Fe₂InP (P2₁), under biaxial strain of -2.4% in the (100) plane; LAK; net magnetic moment: 1.01 μB per atom
bismuth(III) sulfide, two-dimensional crystal; DFT (r2SCAN); hole mass (harmonic mean over directions): 1.361 m_e
demicheleite-(I) (bismuth sulfoiodide) (Pnma), under uniaxial strain of -1.5% in the [010] direction; PBE+D3(BJ); lattice constant a: 8.478 Å; lattice constant b: 4.096 Å; lattice constant c: 10.29 Å; density: 6.843 g/cm³; mean distance to the nearest neighbour: 2.826 Å; shortest distance from I to its first shell of neighbours: 3.219 Å [experiment: BiSI (Pnma): a = 8.516, b = 4.176, c = 10.264 Å (powder, 300 K, synchrotron XRD, on the paper's own axes); unstrained BiSI (paraelectric phase I, Pnma): density = 6.6 g/cm³]
ordered In₀.₅Ga₀.₅S₀.₂₅Se₀.₇₅ (P3m1), +1.5% [11̄00] uniaxial strain, lateral dimensions fixed; HSE06@PBE; calculated smallest direct gap: 0.884 eV
ordered Zn₀.₂₅Cd₀.₇₅Se (P4̄3m); DFT-PBE; bulk modulus: 48 GPa
ordered AlIn₀.₅Ga₀.₅O₃ (P3̄m1); DFT-PBEsol; static dielectric constant: 12.0
hafnium germanate (P4/nbm); SevenNet-0 (machine-learned potential); formation energy: -2.61 eV per atom
ordered Hf₀.₂₅Zr₀.₅Ti₀.₂₅N (C2); SevenNet-l3i5 (machine-learned potential); volume: 11.6 Å³ per atom
L12 Ni₃Ge; DFT (r2SCAN); bulk modulus: 214 GPa
rock-salt indium antimonide (Fm3̄m), under uniaxial strain of +0.5% in the [111] direction; PET-MAD-S 1.6 (machine-learned potential) (remark: without LO-TO splitting); highest zone-center phonon frequency: 98 cm⁻¹ [experiment: unstrained InSb (zinc blende, F-43m): highest zone-centre phonon = 180 cm⁻¹ (Raman spectroscopy)]
fluorite-type PtAl2 (Fm-3m); PBEsol+SOC; density of states within about 0.2 eV of the Fermi level: 0.394 states/eV per atom; mean Fermi velocity: 9.402 10⁵ m/s
ε-silver vanadium oxide (C2/m), under uniaxial strain of -1.5% in the [001] direction; DFT-PBE; calculated band gap: 0.64 eV [experiment: Ag2V4O11 (C2/m): band gap = 2.0 eV (nanostructure, diffuse reflectance)]
IrCo2NiAl4 (Pmm2); DFT (r2SCAN); density of states within about 0.2 eV of the Fermi level: 0.258 states/eV per atom; spin polarisation near the Fermi level: 36.89 %; largest spin moment on one atom: 0.899 μB
cesium cobalt trichloride (P6₃/mmc); HSE03; largest spin moment on one atom: 2.665 μB [experiment: ordered moment = 3.11 μB (single crystal, for Co, neutron diffraction)]
germanium carbide (P6₃/mmc), external pressure of 1 GPa; GFN1-xTB (tight binding); lowest optical phonon at the zone centre (negative if imaginary): 25.38 cm⁻¹
NdIr₃B₂ (P6/mmm); DFT-PBEsol; density of states within about 0.2 eV of the Fermi level: 1.335 states/eV per atom; spin polarisation near the Fermi level: 88.06 %; largest spin moment on one atom: 3.102 μB
TaNb₂Co₃ (P4/mmm), NM calculation; DFT-PBEsol; volume: 13.6 Å³ per atom
LaFe₂Ge₂ (I4/mmm); DFT-PBE; density of states within about 0.2 eV of the Fermi level: 0.808 states/eV per atom
CdHg₂SeTe₂ (P3m1), [11̄00], [112̄0] shear strain component = +5.4%; DFT (r2SCAN) (remark: without LO-TO splitting); highest zone-center phonon frequency: 157 cm⁻¹
Na2PdC2 (P-3m1); PET-OMat-S+D3(BJ) (machine-learned potential); elastic constant C44: 9.44 GPa; Poisson's ratio (Hill average): 0.308; longitudinal speed of sound in a polycrystal: 4.755 km/s; transverse speed of sound in a polycrystal: 2.504 km/s; elastic Debye temperature: 320.7 K
RuCoB (Fmmm); DFT-PBE; density: 9.350 g/cm³; mean distance to the nearest neighbour: 2.229 Å; lattice constant a: 4.537 Å; lattice constant b: 7.266 Å; lattice constant c: 7.361 Å; mean distance from the Ru site to its 15 nearest neighbours: 2.590 Å
CuMnP (P4/nmm); MACE-MPA-0 (machine-learned potential); volume: 11.6 Å³ per atom
cobalt(II) chloride, two-dimensional crystal, uniaxial Δa/a_0 = +1.5%, with a the shortest lattice vector; SevenNet-0 (machine-learned potential); energy relative to the unstrained cell: 0.906 meV/atom; uniaxial stress, positive in tension: 0.535 N/m
Al3O4 (Imma), at 6 GPa; optB86b-vdW; density of states within about 0.4 eV of the Fermi level: 0.182 states/eV per atom